compound & space group & system & functional & remark & E$_f$ [eV atom⁻¹] & measured \\
\hline
rhombohedral NaNbO$_3$ & R3c & - & SevenNet-l3i5+D3(BJ) (machine-learned potential) & - & -2.5 & NaNbO3 (orthorhombic perovskite, Pbcm): formation enthalpy -1299 kJ/mol (powder, 298 K, oxide melt solution calorimetry with thermochemical cycle) \\
Sb$_2$AsClBr$_2$ & Pmn2$_1$ & - & MS2 & doubtful: it includes the strain energy of another functional's geometry & -0.3 & - \\
V$_2$CO$_2$ & I-4m2 & - & LDA & doubtful: it includes the strain energy of another functional's geometry & -1.4 & - \\
geikielite (MgTiO3) & R-3 & - & LDA & - & -3.2 & formation enthalpy -1571.1 kJ/mol (298 K) \\
HfTaZr$_2$Fe$_8$ & P3m1 & - & PET-OMat-S (machine-learned potential) & - & -0.3 & - \\
α-ZrSi & Pnma & - & PBE & doubtful: it includes the strain energy of another functional's geometry & -1.0 & formation enthalpy -35 kcal/mol (B27 orthorhombic) \\
CdZn$_2$S$_2$Se & P3m1 & - & PET-OMat-S+D3(BJ) (machine-learned potential) & - & -0.7 & - \\
HfSSe & R3m & two-dimensional (2D) nanosheet, 1 layer & PBEsol & doubtful: it includes the strain energy of another functional's geometry & -1.3 & - \\